Compound  Space group  Case  Method  Remark  Result  lab value
AgCdInSe3  Cm  -  HSE12s  -  calculated smallest direct gap 0.890 eV  -
Sr2Pt4GaAl3  #21  strontium-site potassium, sublattice concentration 1/6  DFT-HSE06  -  density of states within about 0.4 eV of the Fermi level 0.346 states/eV per atom  -
Mg3Cd5Te8  Pm  As substituting for Te (site 4 of 8), 1 in 16  DFT-HSE06  doubtful: it includes the strain energy of another functional's geometry  substitution energy 2.20 eV  -
In4As3Sb  #25  indium-site germanium (next to 4 As), sublattice concentration 1/16  DFT-r2SCAN  doubtful: the k-mesh, or the interpolation on it, may be too coarse  lattice constant a 4.408 Å; lattice constant b 8.787 Å; lattice constant c 6.190 Å; mean distance from the doped site to its 4 nearest neighbours 2.522 Å  -
La4PtSeS2  #10  neutral sulfur vacancy defect (site 1 of 2), 32-site supercell, all Δμ = 0 relative to the elemental phases  r2SCAN+D3(BJ)+SOC  doubtful: it includes the strain energy of another functional's geometry  formation energy 5.67 eV  -
Ni3Se4O10Cl2  #12  nickel-site iron (site 1 of 2), dopant: Fe, 16.7%  DSH  not the ground state  calculated widest gap near the Fermi level 5.046 eV; calculated gap between filled and empty levels 5.046 eV; net spin moment of the cell 14 μB; largest spin moment on one atom 3.717 μB  -
CN  Pnnm  -  DD-PBE0  -  calculated band gap 5.59 eV  -
WNiAl2  #225  nickel-site copper, sublattice concentration 1/8  PET-OMat-S (machine-learned potential)  -  substitution energy 0.64 eV  -
K2InTiCl6  #148  -  DFT-HSE06  -  formation energy -1.78 eV per atom  -
FeCoNiAl  #216  cobalt-site iridium, sublattice concentration 1/8  DFT-PBEsol  -  substitution energy -0.17 eV  -
HfSn2GeO8(010) surface  #71  10.0 Å thick  DFT-HSE06  -  calculated band gap 2.50 eV  -
Zr4SiC2P(11-20) surface  #187  5.0 Å thick  DFT-r2SCAN  -  mean distance to the nearest neighbour 2.291 Å; distance between the film's outermost nuclei 3.987 Å; shortest distance between two atoms 2.158 Å  -
BeTi  #221  titanium-site copper, sublattice concentration 1/32  DFT-PBEsol  -  calculated gap between filled and empty levels 0.000 eV  -
LiO  #62  -  DFT-PBEsol  -  volume 8.1 Å³ per atom  LiO (P63/mmc): volume = 8.47 Å³/atom (diffraction)
Sc2InN3(100) surface  #129  8.0 Å thick  MS-B86bl  doubtful: it includes the strain energy of another functional's geometry  surface energy 2.36 J/m²  -
ZrTi4Ir  C2/m  (100) surface, 16.1 Å film  DFT (LDA)  -  work function 3.65 eV  -
PtPb3Bi  #136  -  HISS  -  density of states within about 0.4 eV of the Fermi level 0.359 states/eV per atom  -
La3RhAu  Cmcm  (110) surface, 11.7 Å film  DFT-HSE06  -  calculated band gap 0.00 eV  -
MgSc2Zn  #99  zinc-site gallium, sublattice concentration 1/8  DFT-HSE06  -  density of states within about 0.4 eV of the Fermi level 0.634 states/eV per atom  -
CaZnAl  #12  zinc-site magnesium, sublattice concentration 1/12  DFT-HSE06  -  substitution energy 0.32 eV  -
Cu2ZrSTe2  C2/m  -  DFT-r2SCAN  -  volume 23.6 Å³ per atom  -
YF3(0001) surface  #165  6.9 Å thick  r2SCAN+SOC  -  surface energy 0.64 J/m²  -
NpSi3  P4/mmm  -  DFT-r2SCAN  -  density of states within about 0.4 eV of the Fermi level 0.689 states/eV per atom; largest spin moment on one atom 2.921 μB  -
Ta10Ge5Si  F222  neutral Ta vacancy (11-fold site), 32-atom cell, from the pure elements  DFT-HSE06  doubtful: it includes the strain energy of another functional's geometry  formation energy 2.70 eV  -